Calculated properties

With r²SCAN, we obtain for rhombohedral LuCsTe2 [R-3m, rhombohedral] a total (electronic + ionic) dielectric constant of 12. With GGA-PBEsol, we obtain for hexagonal ZnMg2BN3 [P63/mmc, hexagonal] (remark: doubtful) a total (electronic + ionic) dielectric constant of 9. Calculations on tetragonal Ca4O3S [I-42m, tetragonal] (external pressure of 12 GPa) with r²SCAN yield a total (electronic + ionic) dielectric constant of 10. Calculations on monoclinic Mg2Be2Se3S [Cm, monoclinic] with GGA-PBEsol yield a total (electronic + ionic) dielectric constant of 8. Calculations on trigonal PbSn3Cs4Sb4 [P3m1, trigonal] with GGA-PBEsol (remark: doubtful) yield a total (electronic + ionic) dielectric constant of 17. Calculations on In2Al5P3As4 [R3m] (-4.5% uniaxial strain along [0001], other dimensions held) with GGA-PBEsol yield a total (electronic + ionic) dielectric constant of 12. Calculations on cubic AlAuHf [F-43m, cubic] with GGA-PBEsol (remark: doubtful) yield a total (electronic + ionic) dielectric constant of 25. Calculations on orthorhombic In2YLaO6 [Pmn21, orthorhombic] with r²SCAN yield a total (electronic + ionic) dielectric constant of 22. With GGA-PBEsol, we obtain for α-Ga2O3 [R-3c] (+3% uniaxial strain along [1-100]) a total (electronic + ionic) dielectric constant of 16. Experiment gives Ga2O3 (alpha, corundum, R-3c) a static permittivity of 12.14 (film, in the basal plane, 300 K, infrared ellipsometry with LST relation). Calculations on cubic PbOsNbLi [F-43m, cubic] with GGA-PBEsol yield a total (electronic + ionic) dielectric constant of 50. With GGA-PBEsol, we obtain for Mg2ZnCdTe4 [Pm] a total (electronic + ionic) dielectric constant of 10. With r²SCAN, we obtain for orthorhombic InCa2PN4 [Pmn21, orthorhombic] (remark: doubtful) a total (electronic + ionic) dielectric constant of 11. Calculations on orthorhombic K2CsBr3 [Immm, orthorhombic] (external pressure of 4 GPa) with GGA-PBEsol yield a total (electronic + ionic) dielectric constant of 5. With r²SCAN, we obtain for monoclinic SnCO2Cl [C2/m, monoclinic] a total (electronic + ionic) dielectric constant of 10. With r²SCAN, we obtain for monoclinic Zn2CaRbKSe4 [Cm, monoclinic] a total (electronic + ionic) dielectric constant of 10. Calculations on Mg2Ge2AsP3 [C2] with r²SCAN yield a total (electronic + ionic) dielectric constant of 11.